DFT results

Ge2N2O [Cc]
functional: DFT-r2SCAN
volume: 13.3 Å3/atom
measured: Ge2N2O (Cmc21): volume = 13.68 Å³/atom (diffraction)

Te₂Se [R3m, #160], under biaxial strain of -3% in the (0001) plane
functional: r²SCAN0
computed lowest direct band-gap energy E_dir: 1.741 eV

NiTiSi₄ [R-3m, #166], uniaxial strain ∥ [11-20]: +1.5%
functional: DFT-r2SCAN
remark: without LO-TO splitting
highest optical phonon frequency at Γ: 422 cm-1

Sc₃RbK₂Te₆ [Cm, #8]
functional: DFT-r2SCAN
volume: 33.4 Å3/atom

HfNb₅ [C2/m, #12]
functional: DFT-r2SCAN
lowest q = 0 optical phonon frequency ν_opt (minus sign if imaginary): 89.19 cm-1

indium bismuthide [P4/nmm, #129]
functional: DFT (LDA)
average DOS within approximately ±0.4 eV of the Fermi level: 0.350 states/eV per atom

Sr₄AsSe₂I [P2/m, #10]
functional: DFT-r2SCAN
volume: 33.0 Å3/atom

cesium iodate [R3m, #160]
functional: SCAN+rVV10
computed lowest direct band-gap energy E_dir: 3.107 eV
measured: band gap = 4.2 eV (powder)

ZrHf₂C₂ [R-3m, #166]
functional: DFT-PBEsol
formation energy: -0.82 eV per atom

CuBa₂S₃ [Immm, #71]
functional: DFT (LDA)
remark: without LO-TO splitting
highest optical phonon frequency at Γ: 318 cm-1

Zr4AuIn [P2/m]
functional: DFT-r2SCAN
volume: 21.6 Å3/atom

AlGe₃C₃N [Pm, #6]
functional: DFT (LDA)
volume: 11.5 Å3/atom

Ti₅MoC₄Si₂ [P3m1, #156]
functional: SevenNet-l3i5 (machine-learned potential)
Voigt–Reuss–Hill shear modulus: 101.5 GPa
Hill Young's modulus EH: 261.3 GPa
elastic constant C11: 331.5 GPa
elastic constant C12: 133.9 GPa
elastic constant C13: 146.5 GPa
elastic constant C33: 319.9 GPa

MoWN [Pmmn]
functional: DFT-r2SCAN
volume: 12.0 Å3/atom

SnGaAlI₆ [R3, #146]
functional: vdW-DF-cx
computed lowest direct band-gap energy E_dir: 2.123 eV

InAuSn [F-43m]
functional: HSEsol
remark: without LO-TO splitting
highest optical phonon frequency at Γ: 120 cm-1